Computed values

## rock-salt ScSb (No. 225)
DFT-PBE results
volume: 25.6 Å³ per atom
measured: volume 25.14 Å³/atom (diffraction)

## NbV<sub>4</sub>C<sub>3</sub> (No. 194), at 5 GPa
DFT-PBEsol results
volume: 10.4 Å³ per atom

## hcp Mg, -1.2% biaxial strain in the (11-20) plane
DFT-PBEsol results
lowest optical phonon at the zone centre (negative if imaginary): 128.1 cm⁻¹

## Cd<sub>3</sub>Zn<sub>3</sub>S<sub>5</sub>Se (No. 156), +3% uniaxial strain along [11-20]
GLLB-SC results
computed band gap: 2.28 eV